First-principles data

formula  space group  observed  method  result
Mg₆S₂Te₃Se  Cm, monoclinic  -  DFT-HSE06  formation enthalpy -1.23 eV/atom
YAlSi  P6̄m2, hexagonal  YAlSi (Cmcm): volume = 19.57 Å³/atom (diffraction)  DFT-PBEsol  average volume per atom 19.5 Å³/atom
chalcopyrite CdGeP₂  I4̄2d, tetragonal  band gap = 1.72 eV  DFT-PBEsol  computed band gap Eg 0.83 eV
CuAu3I4  P-43m  -  PET-OMAD-S+D3(BJ) (machine-learned potential)  formation enthalpy -0.08 eV/atom